Computed values

When Mn2FePt9 (P-3m1) is calculated with DFT-LDA, the calculated band gap Eg is 0.00 eV.
When Cu2CaSiSe4 (I-42m) is calculated with GGA-PBEsol, the calculated band gap Eg is 1.06 eV.
In the lab, unstrained V2O5 (Pmmn) shows a band gap of 2.4 eV. When high-pressure δ-V2O5 (+1.5% shear strain between [001] and [010]) is calculated with HSE, the calculated band gap Eg is 2.64 eV.
When K2N3I (P4/mbm) is calculated with HSE, the calculated band gap Eg is 5.02 eV.
When Ba3Al2 (P-3m1) is calculated with r²SCAN, the calculated band gap Eg is 0.00 eV.
We ran GGA-PBEsol on TaMo5 (P2/m) (+2% uniaxial strain along [100], other dimensions held) (remark: doubtful: it relaxed to a cell whose proportions differ from the given one's by over 8%) and found that its calculated band gap Eg is 0.00 eV.
When ordered Mg0.75Hg0.25Te (Pm) (on the lattice of Cd3HgTe4) is calculated with evGW0@r2SCAN, the calculated band gap Eg is 2.12 eV.
When ScZrS (P4/nmm) is calculated with r²SCAN, the calculated band gap Eg is 0.00 eV.
We ran GW (G0W0@r2SCAN) on AgBSe2 (Cc) (at 4 GPa) and found that its calculated band gap Eg is 1.37 eV.
We ran GW (G0W0@r2SCAN) on CsBrF2 (R-3m) and found that its calculated band gap Eg is 7.03 eV.
We ran r2SCAN+rVV10 on KLiSe (Pnma) and found that its calculated band gap Eg is 3.41 eV.
We ran LDA (VWN) on HgPbSe2 (P-4m2) (+3% biaxial strain in the (110) plane) and found that its calculated band gap Eg is 0.00 eV.
When CaCd2Zn2S5 (R3m) is calculated with HSE, the calculated band gap Eg is 2.42 eV.
When MgSc2Se4 (Fd-3m) is measured, the optical gap is 2.3 eV (a weak edge, below a stronger one near 2.8 eV, at 295 K, from a Tauc plot of absorption, on a powder). We ran DFT-LDA on spinel MgSc2Se4 and found that its calculated band gap Eg is 0.96 eV.
In experiments on unstrained CaF2 (Fm-3m), the optical gap is 11.11 eV (single crystal, synchrotron normal-incidence reflectance). We ran GGA-PBEsol on α-CaF2 (+1.12% shear strain between [110] and [001]) and found that its calculated band gap Eg is 7.25 eV.
When Sn4BN3 (Pm-3m) is calculated with GGA-PBEsol, the calculated band gap Eg is 0.00 eV.